Calculated properties

formula, space group, functional, remark, calculated band gap [eV], experimental value
chalcopyrite CdGeAs2, I-42d, HSE06, "doubtful: the step to a band edge, which was taken from another method's bands, may not hold here", 0.00, band gap 0.53 eV